Calculated properties

C6H8Cl2N2Pd (P2/c); LAK; reciprocal of the direction-averaged inverse hole effective mass: 1.176 mₑ
cassiterite (stannic oxide); rigid-ion Morse (force field); V/N: 12.0 Å^3/atom [experiment: volume 11.91 Å³/atom (diffraction)]
orthorhombic yttrium orthoaluminate, biaxially strained by +2% in the (100) plane; DFT-r2SCAN; computed minimum direct band gap: 6.043 eV
InGaB4As6 (Cm), -3% uniaxial strain along [001]; DFT-r2SCAN; V/N: 16.7 Å^3/atom
Co5Al6 (Immm), +0.8% uniaxial strain along [100]; r2SCAN+rVV10; N(E) within ~0.4 eV of EF: 0.397 states/eV per atom
cubic titanium(IV) sulfide (Fd-3m); r2SCANh; V/N: 19.7 Å^3/atom [experiment: TiS2 (C2/m): volume 39.12 Å³/atom (diffraction)]
triclinic C2H2BClF3N (P-1); mTASK (remark: doubtful); reciprocal of the direction-averaged inverse hole effective mass: 7.447 mₑ
monoclinic CrSeSO8 (Cm); rev-vdW-DF2; net magnetic moment μ: 0.18 Bohr magnetons per atom
W3Mo2Ru3 (Pm), at 10 GPa; DFT-r2SCAN; a-axis length: 5.424 Å; b: 4.375 Å; c-axis length: 5.427 Å; crystal density: 14.82 g/cm³; mean nearest-neighbor separation: 2.623 Å; shortest bond length from W to its first coordination sphere: 2.587 Å
monoclinic Al6Ta (C2/m); EAM (force field) (remark: without LO-TO splitting); top zone-centre optical mode: 289 cm-1
hexagonal AlZnTi (P6_3/mmc), [1-100] axis strained by +2%, remaining dimensions unchanged; DFT-r2SCAN; E(ε) − E(0): 4.345 meV per atom; uniaxial stress (tension positive): 4.409 GPa
NaMnO2 (P2/c); AM05; net magnetic moment μ: 0.00 Bohr magnetons per atom
BaPtSi3 (I4mm), -3% biaxial strain in the (001) plane; WC; V/N: 18.7 Å^3/atom
monoclinic GaAg5Mn2 (P2/m); DFT-r2SCAN; N(E) within ~0.4 eV of EF: 0.404 states/eV per atom; maximum site-projected spin moment: 4.341 μ_B
NaLaTi2O6 (P4/mmm); MACE-MPA-0 (machine-learned potential); formation energy from the elements: -3.19 eV atom⁻¹
rhombohedral CoFe3Si4 (R3); DFT-HSE06; N(E) within ~0.2 eV of EF: 0.190 states/eV per atom; spin polarization ratio near the Fermi energy: 38.51 %; maximum site-projected spin moment: 1.788 μ_B